DFT results

With vdW-DF3-opt2, we obtain for Br$_{2}$O$_{2}$TlY (space group P2$_{1}$/m, monoclinic) a total magnetic moment per atom of 0.00 μB/atom.
Calculations on CuK$_{2}$O$_{7}$P$_{2}$ (space group P$\bar{4}$2$_{1}$m, tetragonal) with r2SCAN+rVV10 yield an average volume per atom of 14.6 Å³ per atom. When CuK2O7P2 (P-421m) is measured, the volume is 14.76 Å³/atom (100 K, diffraction).
With r²SCAN, we obtain for SrIr3Si2 (space group P6/mmm) a total magnetic moment per atom of 0.00 μB/atom.
With r2SCAN+D4, we obtain for As$_{2}$F$_{12}$N$_{2}$S$_{3}$ (space group P1, triclinic) a D$_{calc}$ of 3.11 g/cm3.
Calculations on Cl$_{2}$N$_{4}$Tc (space group C2/m, monoclinic) with r2SCAN+rVV10 yield an average volume per atom of 22.6 Å³ per atom.
Calculations on rock-salt CaS (space group Fm-3m) with HSE yield a calculated minimum direct energy gap of 4.32 eV and a D$_{calc}$ of 2.59 g/cm3. In the lab, it shows a smallest direct gap of 5.3 eV and a density of 2.59 g/cm³ (cubic, 298 K).
Calculations on BBeTi (space group Pnma, orthorhombic) with GGA-PBE yield a shear modulus μ of 140.4 GPa and a Young's modulus E of 334 GPa.
Calculations on O$_{4}$SSc$_{2}$Zr (space group P6$_{3}$/mmc, hexagonal) with GGA-PBE yield a D$_{calc}$ of 4.49 g/cm3, a decomposition energy ΔE$_{d}$ (compound minus competing phases) of 34 meV atom⁻¹ and a cohesive energy E$_{c}$ of 6.89 eV/atom.
With r2SCAN+rVV10, we obtain for lithium perchlorate (space group Cmcm, orthorhombic) a D$_{calc}$ of 2.69 g/cm3 and a cohesive energy E$_{c}$ of 3.10 eV/atom. As measured, LiClO4 (Pnma) has a density of 2.429 g/cm³.
Calculations on Ba$_{2}$La$_{2}$Mn$_{4}$O$_{11}$ (space group Cmmm, orthorhombic) with r2SCAN+U yield a formation energy from the elements of -2.82 eV/atom.
Calculations on N$_{4}$V$_{5}$Zr$_{3}$ (space group Pmm2, orthorhombic) (no spin) with GGA-PBE yield a shear modulus μ of 125 GPa and a Young's modulus E of 314 GPa.
Calculations on NiAs-type IrSb with r²SCAN yield a D$_{calc}$ of 13.34 g/cm3, a decomposition energy ΔE$_{d}$ (compound minus competing phases) of 95 meV atom⁻¹, a cohesive energy E$_{c}$ of 5.07 eV/atom and a Fermi-level density of states of 0.45 per eV per atom.